Calculated properties

| Crystal | Symmetry | Case | Functional | Remark | Average volume per atom [A^3/atom] | measured |
|---|---|---|---|---|---|---|
| HfZrGe<sub>2</sub>O<sub>8</sub> | P422 | -2.4% (001) biaxial strain | PET-OMAD-S (machine-learned potential) | - | 9.8 | - |
| PtNi<sub>3</sub>Ga<sub>4</sub> | R3 | - | PET-MAD-S 1.6 (machine-learned potential) | - | 13.0 | - |
| RhCo<sub>4</sub>Ni<sub>2</sub> | R3m | +3% (0001) biaxial strain | PET-OMat-S (machine-learned potential) | - | 11.9 | - |
| bismuth antimonide | Fm-3m | - | LDA | - | 30.7 | - |
| selenium | P3<sub>1</sub>21 | +2% axial strain in the [0001] direction | PET-OMat-S+D3(BJ) (machine-learned potential) | - | 25.3 | unstrained Se (P3121): volume 26.10 Å³/atom (diffraction) |
| eta-Hf3N2 | R-3m | - | SevenNet-l3i5 (machine-learned potential) | - | 14.0 | - |
| MoReS<sub>2</sub>Te<sub>2</sub> | Pm | at a pressure of 4 GPa | PBE+D3(BJ) | - | 19.5 | - |
| gamma-TiCu | P4/nmm | - | SevenNet-0 (machine-learned potential) | - | 14.4 | volume 14.22 Å³/atom (diffraction) |
| Ta<sub>5</sub>Nb<sub>5</sub>Si<sub>6</sub> | I-4 | +0.8% (001) biaxial strain | PBE | - | 16.3 | - |
| CdZn4S5 | R3m | - | PBEsol | - | 20.3 | - |
| Ti<sub>3</sub>InN<sub>4</sub> | Pm-3m | - | LDA | - | 9.9 | - |
| CsHgSe | Cmcm | - | TPSS | - | 39.2 | - |
| Ag<sub>2</sub>HgGe | F-43m | - | PBE+D3(BJ) | - | 18.9 | - |
| ScTaO4 | Pc | - | vdW-DF-C09 | - | 10.7 | - |
| nickel trialuminide | R-3m | - | EAM (force field) | - | 14.2 | - |
| InGaN<sub>2</sub> | P3m1 | - | LDA | - | 13.0 | - |
| Ge<sub>11</sub>Sn | P3m1 | - | LDA | - | 23.2 | - |
| Mg<sub>2</sub>HgSn<sub>2</sub>S<sub>5</sub> | I4/mmm | - | PBE | - | 21.7 | - |
| K<sub>3</sub>Ca<sub>2</sub>SbO<sub>6</sub> | Fddd | - | PBEsol | - | 14.8 | - |
| In<sub>3</sub>GaSe<sub>4</sub> | P3m1 | - | PBE+D3(BJ) | - | 28.2 | - |
| TaNbW<sub>2</sub>O<sub>8</sub> | Cmm2 | - | PET-OMat-S (machine-learned potential) | doubtful: it relaxed to a cell whose proportions differ from the given one's by over 8% | 12.6 | - |
| In<sub>2</sub>Ga<sub>2</sub>AsSb<sub>3</sub> | Imm2 | at a pressure of 0.5 GPa | PBE | - | 27.2 | - |
| PbCdSe2 | P3m1 | - | PBE | - | 34.8 | - |
| Ba<sub>3</sub>Al<sub>2</sub>Sn<sub>2</sub> | Immm | - | PBEsol | - | 34.6 | volume 35.41 Å³/atom (diffraction) |